Simulation summary

1. Si: silicon with 1 N and 2 Si added, structure ef841d: PBEsol energy from the start 0.57 eV
2. monoclinic Pb2HgO2Cl2 (space group C2/m): HSE06+D3 volume 21.1 Å³/atom
3. LiIO3 (space group R-3): HSE06+D3 theoretical band gap 4.65 eV; vs experiment: LiIO3 (P63): band gap 4.37 eV (room-temperature experimental gap)
4. CaBiO2Br (space group I4mm): DFT (r2SCAN) formation energy -2.11 eV/atom
5. trigonal Pb2MnO6 (space group P312): r2SCAN+U volume 12.2 Å³/atom
6. rhombohedral ZnAl2Rh2O7 (space group R3m): DFT (r2SCAN) volume 10.1 Å³/atom
7. CHA-SiO2 (290 K, 0.8 bar): PBE-D3(BJ) energy above the quartz form 14.2 kJ/mol per T
8. trigonal PbO2 (space group P-3m1): r2SCAN+rVV10 barrier to sliding 13.15 meV/Å², barrier to sliding, at the harder gap if there are two 13.15 meV/Å²
9. cubic NdRhSi (space group P2_13), (210) surface plane: RPBE adsorption energy of whole N2 in RPBE -0.25 eV
10. K2NaGaF6:Cr3+ (2 GPa): embedded-cluster CASCI(3,5) on r2SCAN orbitals ²E level 1.964 eV, ⁴T2 absorption 1.849 eV, Stokes shift of ⁴T2 0.320 eV, emission energy 1.530 eV
11. trigonal Cs2ZnH4 (space group P-3m1): r2SCAN+rVV10 net magnetic moment 0.00 μB/atom
12. orthorhombic ZrGaSi2 (space group Cmcm), spin-restricted: DFT (r2SCAN) formation energy -0.38 eV/atom
13. rhombohedral perovskite CsGeCl3, sulfur incorporated on the chlorine sublattice: r2SCAN+rVV10, against HSE06's band edges defect's donor level, below the conduction-band bottom 2.43 eV
14. orthorhombic Ba2RhAg (space group Amm2): DFT (r2SCAN) net magnetic moment 0.00 μB/atom
15. cubic antiperovskite Ba3SbN (space group Pm-3m), (100) surface plane: DFT-PBE surface energy 0.50 J/m2
16. tetragonal Ra3CoScO6 (space group I4mm): DFT (r2SCAN) net magnetic moment 0.00 μB/atom
17. rhombohedral UO2Br2 (space group R-3m): r2SCAN+rVV10 density 6.45 g/cm³, cohesive energy 5.21 eV/atom
18. tetragonal Hf3Te2 (space group I4/mmm): r2SCAN+rVV10 barrier to sliding 7.36 meV/Å², barrier to sliding, at the harder gap if there are two 7.36 meV/Å²
19. CsPb4LaF12 (space group C2): DFT (r2SCAN) formation energy -3.01 eV/atom
20. tetragonal HfZr2Ga5Bi2 (space group I4/mmm): DFT (r2SCAN) shear modulus 54 GPa, Young's modulus 135 GPa
21. Tl in Cu at 237 °C and +0.5 GPa: PBEsol energies in the five-frequency model (remark: positive pressure is hydrostatic tension) activation energy of the solute's diffusion 1.75 eV
22. tetragonal IrInSn (space group P4/nmm), (101) surface plane: RPBE adsorption energy of CH3 by RPBE 0.94 eV
23. tetragonal Y2O2BrCl (space group P4mm): DFT (r2SCAN) volume 19.5 Å³/atom
24. dilute solid solution of antimony in copper held at 290 °C and +1 GPa: PBEsol energies in the five-frequency model (remark: positive pressure is hydrostatic tension) activation energy of the solute's diffusion 1.68 eV
25. monoclinic PtIrCl8 (space group C2/m), (001) surface plane: r2SCAN+rVV10 ionization energy 6.92 eV
26. Ra3BiBO3 (space group R3m): r2SCAN+rVV10 density 7.38 g/cm³, energy above competing phases 37 meV/atom, cohesive energy 5.17 eV/atom
27. K2Si4O9 (space group C2): DFT (r2SCAN) net magnetic moment 0.00 μB/atom
28. MnP-type CoP, (011) surface plane: PET-MAD, on a structure that it relaxed and DFT didn't adsorption energy of H by a learned potential, which relaxed the structure -0.34 eV, adsorption energy of S by a learned potential, which relaxed the structure -0.32 eV, adsorption energy of H less that of S by a learned potential, which relaxed the structure -0.02 eV
29. ZnSe–ZnS alloy (25% ZnS) doped with Li to 10^15.3 cm⁻³, grown at 1000 °C, anion share 0.83 and a hydrogen partial pressure of 10^−1 bar, with a post-growth anneal at 500 °C: r2SCAN (remark: hydrogen from H2 or its compound with the anion, whichever gives it the lower chemical potential; in holes, at the solubility limit) log10 of the doping limit per cm³ 19.69
30. K8(O2)(PO4)2 (space group C2/m): DFT (r2SCAN) density 2.47 g/cm³, energy above competing phases 74 meV/atom, cohesive energy 4.18 eV/atom
31. alpha-CsPbBr3: r2SCAN+rVV10 density 4.72 g/cm³, energy above competing phases 34 meV/atom, cohesive energy 3.11 eV/atom; vs experiment: CsPbBr3 (orthorhombic, Pnma): density 4.86 g/cm³
32. hexagonal Y2Sn (space group P6_3/mmc): DFT (r2SCAN) density 5.92 g/cm³, energy above competing phases 106 meV/atom, cohesive energy 4.50 eV/atom, states at Fermi level 0.56 per eV per atom